Simulation summary

Se (elemental selenium) in C2/m, no. 12, at 4 GPa
functional: rVV10
volume: 23.4 Å³ per atom
experiment: Se (P21/c) at ambient pressure: volume = 28.47 Å³/atom (173 K, diffraction)

O₈PbSi₂Sn in C2/m, no. 12
functional: r2SCAN meta-GGA
calculated band gap: 1.65 eV

Rb2Zn2OSe2 in C2/m, -1% uniaxial strain along [100]
functional: GGA-PBEsol
static dielectric constant: 10.4

AgCaGeSi₂ in I4mm, no. 107
functional: GGA-PBEsol
calculated band gap: 0.00 eV

CdSnSe2 in P4/mmm, on the lattice of PbSnSe2
functional: HSE06 hybrid DFT
calculated band gap: 0.00 eV

chalcopyrite zinc silicon diarsenide
functional: GW (G₀W₀@PBEsol)
calculated band gap: 1.57 eV
experiment: band gap = 1.74 eV (chalcopyrite, 298 K, pseudodirect)

Mg-Ir-Ni-In compound Mg₄IrNiIn₂ in P6̄m2, no. 187
functional: HSE06 hybrid DFT
volume: 18.9 Å³ per atom

Mg-Sc-Cu compound MgSc₃Cu₂ in P4/mmm, no. 123
functional: HSE06 hybrid DFT
density of states within about 0.2 eV of the Fermi level: 0.483 states/eV per atom

S₂Se₃Sn₄Sr in Immm, no. 71
functional: DFT-LDA
remark: doubtful: it includes the strain energy of another functional's geometry
energy of mixing from SrSn4Se5 and SrSn4S5 in the Immm structure: -0.515 meV/atom

indium gallium phosphide InGa₂P₃ in C222₁, no. 20
functional: HSE06 hybrid DFT
calculated band gap: 2.12 eV

Ti-Mo-Ni compound Ti₂MoNi in P4/mmm, no. 123
functional: MS1
density of states within about 0.2 eV of the Fermi level: 0.900 states/eV per atom
mean Fermi velocity: 3.160 10⁵ m/s

Sn5GeSi3C3 in Cm, -1% biaxial strain in the (010) plane
functional: r2SCAN meta-GGA
lowest optical phonon at the zone centre (negative if imaginary): 70.95 cm⁻¹